With DFT-HSE06, we obtain for Ag3MnF7 (space group No. 127) a calculated min. direct gap of 3.00 eV and a calculated E_gap with SO coupling of 2.93 eV. With DFT-HSE06, we obtain for BaGd2ZnO5 (space group No. 62) a calculated min. direct gap of 4.57 eV. Calculations on RbSnBr3 (space group Pnma) with DFT-HSE06 yield a calculated min. direct gap of 3.44 eV. Calculations on Ag2CdSnSe3S (space group No. 1) with DFT-HSE06 yield a calculated min. direct gap of 1.04 eV and a calculated E_gap with SO coupling of 0.99 eV. With DFT-HSE06, we obtain for ordered Hf0.25Ti0.75O2 (space group No. 13) a calculated min. direct gap of 4.60 eV, a calculated E_gap with SO coupling of 4.48 eV, a mass density of 5.85 g/cm3 and an E_hull (compound itself excluded from the hull) of 40 meV per atom. Experiment gives GeS (Pnma) a smallest direct gap of 1.59 eV (single crystal, 295 K, photoreflectance). With r2SCAN+rVV10, we obtain for orthorhombic germanium(II) sulfide (spin-restricted) a calculated min. direct gap of 1.29 eV. With DFT-HSE06, we obtain for KFeC6O6N3·4H2O (space group No. 13) a calculated min. direct gap of 1.29 eV. In the lab, Sr2TiO4 (I4/mmm) shows a band gap of 3.25 eV (powder, photoelectrochemical photocurrent spectrum) and a density of 4.7 g/cm³. Calculations on Ruddlesden-Popper distrontium titanate (space group No. 139) with DFT-HSE06 yield a calculated min. direct gap of 3.76 eV, a calculated E_gap with SO coupling of 3.57 eV, a mass density of 5.05 g/cm3 and an E_hull (compound itself excluded from the hull) of -11 meV per atom. With DFT-HSE06, we obtain for NaTbSi2O6 (space group No. 2) (remark: 4f levels left out) a calculated min. direct gap of 6.11 eV. Experimentally, ZrSnSe3 (Pnma) has a band gap of 1.0 eV (orthorhombic needle-like phase, single crystal, 300 K, spectroscopic ellipsometry) and a band gap of 1.07 eV (orthorhombic needle-like phase, powder, diffuse reflectance). With HSE06+D3, we obtain for ZrSnSe3 (space group Pnma) a calculated min. direct gap of 0.98 eV, a calculated E_gap with SO coupling of 0.95 eV, a mass density of 5.88 g/cm3 and an E_hull (compound itself excluded from the hull) of 10 meV per atom. Calculations on Cd2Zn2Te3Se (space group No. 35) with DFT-HSE06 yield a calculated min. direct gap of 1.57 eV and a calculated E_gap with SO coupling of 1.33 eV. As measured, Zn2GeO4 (R-3) has a band gap of 4.4 eV (powder, diffuse reflectance). As measured, Zn2GeO4 (hexagonal, R-3) has a density of 4.82 g/cm³. Calculations on zinc orthogermanate (space group No. 91) with DFT-HSE06 yield a calculated min. direct gap of 3.75 eV, a mass density of 6.09 g/cm3 and an E_hull (compound itself excluded from the hull) of 25 meV per atom. With DFT-HSE06, we obtain for SrYCuTe3 (space group No. 63) a calculated min. direct gap of 1.55 eV, a calculated E_gap with SO coupling of 1.03 eV, a mass density of 5.76 g/cm3 and an E_hull (compound itself excluded from the hull) of -19 meV per atom. With DFT-HSE06, we obtain for AgCuZnSiTe4 (space group No. 82) a calculated min. direct gap of 0.98 eV and a calculated E_gap with SO coupling of 0.75 eV. When Bi2Te2S (R-3m) is measured, the band gap is 0.22 eV (polycrystal, from the Seebeck coefficient against temperature) and the density is 7550 kg/m³ (tetradymite). With HSE06+D3, we obtain for Bi2Te2S (space group No. 166) a calculated min. direct gap of 0.44 eV, a calculated E_gap with SO coupling of 0.42 eV, a mass density of 7.94 g/cm3 and an E_hull (compound itself excluded from the hull) of -6 meV per atom. With DFT-HSE06, we obtain for CdSiAsP (space group No. 9) a calculated min. direct gap of 1.79 eV and a calculated E_gap with SO coupling of 1.77 eV. Calculations on La11YIn20O48 (space group F222) with DFT-HSE06 yield a calculated min. direct gap of 3.67 eV, a calculated E_gap with SO coupling of 3.67 eV, a mass density of 6.58 g/cm3 and an E_hull (compound itself excluded from the hull) of 35 meV per atom. Measurements on CuGaS2 (I-42d) find a band gap of 2.4 eV. Calculations on chalcopyrite copper thiogallate (space group No. 122) with DFT-HSE06 yield a calculated min. direct gap of 2.20 eV. Calculations on BeGeAsP (space group I212121) with DFT-HSE06 yield a calculated min. direct gap of 1.74 eV, a mass density of 4.20 g/cm3 and an E_hull (compound itself excluded from the hull) of 8 meV per atom. Calculations on zinc-blende BeS (space group F-43m) with DFT-HSE06 yield a calculated min. direct gap of 6.79 eV. Calculations on scheelite-type sodium technetate(VII) (space group No. 88) with DFT-HSE06 yield a calculated min. direct gap of 4.10 eV and a calculated E_gap with SO coupling of 4.10 eV. Calculations on Ho2CuSi4O12 (space group No. 2) with DFT-HSE06 (remark: 4f levels left out) yield a calculated min. direct gap of 4.72 eV. When Ag2GeS3 (Cmc21) is measured, the smallest direct gap is 2.13 eV (powder, UV-vis diffuse reflectance). With DFT-r2SCAN, we obtain for Ag2GeS3 (space group No. 14) a calculated min. direct gap of 1.54 eV. With DFT-HSE06, we obtain for lithium zinc orthogermanate (space group No. 7) a calculated min. direct gap of 5.05 eV.